Computed values

tetragonal Fe$_{6}$PdCuAl$_{8}$ (space group P4/mmm) | r2SCAN | volume: 13.0 Å³/atom
orthorhombic Ag$_{3}$Sn$_{6}$As (space group Pmc2$_{1}$) | r2SCAN | volume: 24.1 Å³/atom
monoclinic Mg$_{5}$CBi$_{2}$ (space group C2/c) | r2SCAN+rVV10 | volume: 23.0 Å³/atom
tetragonal trivanadium heptaoxide (space group I4/mmm) | r2SCAN | volume: 11.6 Å³/atom
monoclinic Mo$_{2}$SiO$_{7}$ (space group P2$_{1}$/m) | r2SCAN+rVV10 | volume: 12.2 Å³/atom
tetragonal GeTeS (space group P$\bar{4}$) | r2SCAN+rVV10 | volume: 28.5 Å³/atom
monoclinic AlNbIrTe$_{5}$ (space group P2$_{1}$/m) | r2SCAN+rVV10 | volume: 27.6 Å³/atom
orthorhombic IrCuZn$_{3}$ (space group Cmmm) | r2SCAN | volume: 13.2 Å³/atom
tetragonal KCu$_{2}$Cl$_{4}$F (space group P4/mmm) | r2SCAN | volume: 19.5 Å³/atom
Ca2TiReO6 (space group P21/c) | r2SCAN | volume: 11.4 Å³/atom
triclinic PdHf$_{2}$O$_{5}$ (space group P$\bar{1}$), no spin | r2SCAN | volume: 12.0 Å³/atom
monoclinic CoPtGa$_{2}$O$_{6}$ (space group C2/c) | r2SCAN+U | volume: 11.1 Å³/atom
orthorhombic magnesium difluoride (space group Cmce) | r2SCAN | volume: 12.1 Å³/atom [measured: MgF2 (P42/mnm): volume 10.73 Å³/atom (diffraction)]
ZrTi2NbVN5 (space group R3m), no spin | r2SCAN | volume: 10.1 Å³/atom
LaV2Cu2 (space group P-3m1) | r2SCAN | volume: 18.2 Å³/atom
monoclinic Pd$_{2}$HfO$_{6}$ (space group Pc) | r2SCAN | volume: 10.8 Å³/atom
tetragonal Al$_{2}$Ge (space group P4/nmm) | r2SCAN | volume: 17.2 Å³/atom
monoclinic HfMoFe$_{5}$Al$_{3}$ (space group C2/m) | r2SCAN | volume: 13.4 Å³/atom
Zn3Mn5O8 (space group Pmc21) | r2SCAN+U | volume: 12.7 Å³/atom
hexagonal ordered Zr$_{0.5}$Ti$_{0.5}$O (space group P$\bar{6}$) | r2SCAN | volume: 11.6 Å³/atom
CuTiO2(TeO3) (space group P21/c) | r2SCAN+rVV10 | volume: 12.6 Å³/atom
tetragonal Sr$_{2}$TiVN$_{4}$ (space group P4/nmm) | r2SCAN | volume: 14.2 Å³/atom
monoclinic Sc$_{2}$IrO$_{5}$ (space group C2/c) | r2SCAN | volume: 11.7 Å³/atom
monoclinic Mg$_{3}$Rh$_{2}$Sb$_{4}$ (space group Cc) | r2SCAN+rVV10 | volume: 22.4 Å³/atom